First-principles data

| Formula | Space group | System | Method | Remark | Cell volume per atom [Å³ per atom] | measured |
|---|---|---|---|---|---|---|
| Ga3BP4 | P-4m2, no. 115 | ordered, space group P-4m2 | GGA-PBEsol | - | 17.7 | - |
| enargite-type copper selenophosphate | - | +3% axial strain in the [100] direction | r²SCAN | - | 20.6 | unstrained Cu3PSe4 (Pmn21): volume = 20.45 Å³/atom (diffraction) |
| Ag2Cu7 | P-31m, no. 162 | - | MACE-MPA-0 (machine-learned potential) | - | 13.5 | - |
| TaScN2O | P4mm, no. 99 | pressure: 10 GPa | r²SCAN | - | 12.5 | - |
| Hg4ZnS4Se | R3m | - | SevenNet-0 (machine-learned potential) | - | 26.4 | - |
| LaSr4Ba | Amm2, no. 38 | - | GGA-PBEsol | - | 48.5 | - |
| C18H16Cl2N4Pd | P-1, no. 2 | pressure: 1.5 GPa | r2SCAN+D3(BJ) | - | 9.4 | C18H16Cl2N4Pd (P-1) at ambient pressure: volume = 10.46 Å³/atom (100 K, diffraction) |
| In3Pt2 | P-3m1, no. 164 | - | LDA | - | 19.4 | - |
| C40H60N2O6 | P-1 | at 1 GPa | rVV10 | - | 7.4 | C40H60N2O6 (P-1) at ambient pressure: volume = 8.25 Å³/atom (120 K, diffraction) |
| Pt3TiHf4 | Cmmm, no. 65 | - | GGA-PBEsol | - | 17.9 | - |
| Al2Co2Ge | P-3m1, no. 164 | - | PET-OMat-S (machine-learned potential) | - | 13.6 | - |
| Na2AgAsS4 | Pmn2_1, no. 31 | - | GGA-PBEsol | - | 24.4 | - |
| ReMo3Se4Te4 | Pm, no. 6 | +0.5% axial strain in the [010] direction | r2SCAN+rVV10 | - | 23.1 | - |
| magnesium acetylide | P4_2/mnm, no. 136 | +3% biaxial strain parallel to (100) | PET-OMat-S (machine-learned potential) | - | 13.2 | - |
| Ti4Zr2GeAs2 | Amm2, no. 38 | +2% biaxial strain parallel to (001) | PET-MAD-S 1.6 (machine-learned potential) | - | 18.1 | - |
| gallium niobate | P1, no. 1 | P1 configuration, 62% heteroatomic pairs | GGA-PBEsol | doubtful: it relaxed to a cell whose proportions differ from the given one's by over 8% | 12.5 | GaNbO4 (C2): volume = 12.59 Å³/atom (diffraction) |